First-principles data

Formula; Space group; Case; Method; Result; experiment
ordered Zr₀.₅Ti₀.₅O₂; No. 18; -; r2SCAN meta-GGA; theoretical VBM–CBM gap 3.08 eV; Zr0.5Ti0.5O2 (alloy, Pbcn): band gap = 3.65 eV (diffuse reflectance at room temperature)
CoIr2Al3; P-3m1; -; MACE-MPA-0 (machine-learned potential); bulk modulus K 227 GPa; -
hexagonal diamond Si; No. 194; (11-20) surface plane, 5.7 Å film, hydrogen-capped; DFT (PBEsol); ionization potential 5.20 eV; -
NiPtV; No. 44; (100) surface plane, 4.0 Å film; DFT (PBEsol); E_vac − E_F 4.89 eV; -